With HSE06 hybrid DFT, we obtain for Ag₂ZrTeO₆ in R3, #146 a net moment of 0.00 μB per atom.

Calculations on Ca₂AlO₃Cl in P4/nmm, #129 with an estimate of Ce³⁺'s light (r²SCAN+U ΔSCF and a learned potential's force constants) yield an estimated Stokes shift of Ce³⁺ of 0.42 eV and an estimated width of each of Ce³⁺'s two emission bands at 300 K of 265 meV.

Calculations on Ag4Hg3Sn2Se9 in P1 with HSE06 hybrid DFT yield a computed least direct gap of 0.79 eV and a computed band gap with spin-orbit coupling of 0.74 eV.

With HSE06 hybrid DFT, we obtain for Sr₂BeN₂ in C2/m, #12 a computed least direct gap of 1.56 eV, a computed band gap with spin-orbit coupling of 1.44 eV, a density of 4.00 g/cm³ and an energy above competing phases of 86 meV/atom.

With r²SCAN+rVV10, we obtain for the (0 0 1) surface plane of Hf₃ZrO₈ in P1, #1 a surface energy of 1.93 J/m².

Calculations on a neutral oxygen vacancy in α-Zn₃V₂O₈ with r2SCAN meta-GGA yield a change of the net moment by a vacancy of 0.00 μB.

Calculations on the (0 0 1) surface plane of CuAl₃As₂Se₂ in P4̄m2, #115 with r²SCAN+rVV10 (remark: may be polar) yield a surface energy of 1.27 J/m².

With r²SCANh, we obtain for FeTi₁₅S₃₂ in Cm, #8 an energy of formation of -1.44 eV per atom.

With r2SCAN meta-GGA, we obtain for the (1 1 0) surface plane of PtSi₂ in Fm3̄m, #225 a work function of 4.76 eV.

With r2SCAN meta-GGA, we obtain for Sr5Bi3O in I4/mcm a density of 5.92 g/cm³, an energy above competing phases of 13 meV/atom and a cohesive energy of 3.62 eV/atom.

Calculations on the (1 1 1) surface plane of Mg₁₅ZrSi₁₆O₄₈ in Cmm2, #35 with r2SCAN meta-GGA (remark: may be polar) yield a surface energy of 0.89 J/m².

With r²SCANh, we obtain for Mg₇BeGa₁₆Si₈As₃₂ in I4̄2m, #121 a computed band gap with spin-orbit coupling of 1.69 eV, a density of 4.48 g/cm³ and an energy above competing phases of 18 meV/atom.